Calculated properties

Task: estimate the MACE-MPA-0 (machine-learned potential) result for La$_2$YNi (#62).
Answer: volume per atom 28.9 Å3/atom

Q: What does r2SCAN+D3(BJ) give for InGa$_2$S$_4$ (#6)?
A: The volume per atom is 20.2 Å3/atom.

Q: What does BEEF-vdW give for ordered Cd$_{0.2}$Hg$_{0.8}$Se$_{0.6}$S$_{0.4}$ (#1)?
A: The volume per atom is 30.0 Å3/atom.

Task: estimate the PET-OMat-S (machine-learned potential) result for Ru$_4$NiSi$_5$ (#12).
Answer: volume per atom 12.5 Å3/atom

Q: What does DFT-r2SCAN give for Rh$_2$ZnIn$_2$ (#127)?
A: The volume per atom is 17.2 Å3/atom.

Q: What does DFT-PBEsol give for Ce3YAg8In4 (Pm-3m)?
A: The volume per atom is 21.1 Å3/atom.

When Cr2As (P4/nmm) is measured, the volume is 13.64 Å³/atom (diffraction).
Task: estimate the PET-OMat-S (machine-learned potential) result for Cr2As (P4/nmm).
Answer: volume per atom 13.4 Å3/atom

Task: estimate the DFT-HSE06 result for TiWCu (#129).
Answer: volume per atom 14.6 Å3/atom

Task: estimate the DFT-HSE06 result for Cs2K2CdAsP (R3m).
Answer: volume per atom 42.7 Å3/atom

Q: What does DFT-PBEsol give for HfWS$_4$ (#4)?
A: The volume per atom is 17.3 Å3/atom.

Q: What does GFN1-xTB (tight binding) give for ordered Zr$_{0.5}$Ti$_{0.5}$V$_2$N (#74)?
A: The volume per atom is 11.3 Å3/atom.

Task: estimate the PET-OMAD-S (machine-learned potential) result for SrYPt2P2 (P-3m1).
Answer: volume per atom 20.0 Å3/atom

Q: What does DFT-PBEsol give for VNiGe (#62)?
A: The volume per atom is 12.6 Å3/atom.

Task: estimate the DFT-HSE06 result for Sr2PAt (R-3m).
Answer: volume per atom 36.0 Å3/atom

Q: What does PBEsol+D3 give for In4PAsBiSb (Pm)?
A: The volume per atom is 31.2 Å3/atom.

Q: What does DFT-PBEsol give for FeCoB$_2$ (#14)?
A: The volume per atom is 7.6 Å3/atom.

Q: What does DFT-PBEsol give for CuNbSe$_3$ (#148)?
A: The volume per atom is 19.7 Å3/atom.

Q: What does PET-MAD-S 1.6 (machine-learned potential) give for Cu2SiSe3 (Imm2)?
A: The volume per atom is 20.7 Å3/atom.

Q: What does DFT-PBEsol give for Ag$_7$Cu$_2$ (#2)?
A: The volume per atom is 15.5 Å3/atom.

Task: estimate the SevenNet-l3i5 (machine-learned potential) result for CaSb2O4 (C2/m) (remark: doubtful: it relaxed to a cell whose proportions differ from the given one's by over 8%).
Answer: volume per atom 17.4 Å3/atom

Q: What does PET-MAD-S 1.6 (machine-learned potential) give for MgCuP (P4/nmm)?
A: The volume per atom is 14.9 Å3/atom.

Q: What does MACE-MPA-0 (machine-learned potential) give for ordered Ga$_{1.5}$Al$_{0.5}$NP (#1)?
A: The volume per atom is 15.7 Å3/atom.

Q: What does SevenNet-0 (machine-learned potential) give for CoPtCu (#99)?
A: The volume per atom is 12.9 Å3/atom.

Task: estimate the DFT-HSE06 result for Sr$_3$As$_2$P (#189).
Answer: volume per atom 30.0 Å3/atom